| compound | space group | case | measured | theory | remark | result |
|---|---|---|---|---|---|---|
| Ga3PAs2 | Cmc21 | - | - | GGA-PBEsol | - | average volume per atom 22 Å³/atom |
| monoclinic Ga5P2As2Sb | No. 8 | -1% (001) biaxial strain | - | PET-OMAD-S+D3(BJ) (machine-learned potential) | - | average volume per atom 22 Å³/atom |
| rhombohedral HfWCN | No. 160 | - | - | GGA-PBEsol | - | average volume per atom 11 Å³/atom |
| epsilon-iron monosilicide | No. 198 | -1% (111) biaxial strain | unstrained FeSi (cubic FeSi (B20), P213): smallest direct gap 0.07 eV (single crystal, 7 K, spectroscopic ellipsometry) | GW (G0W0@PBE) | doubtful: the gap is so narrow that the bands may be crossed or inverted | calculated lowest direct bandgap 0.152 eV |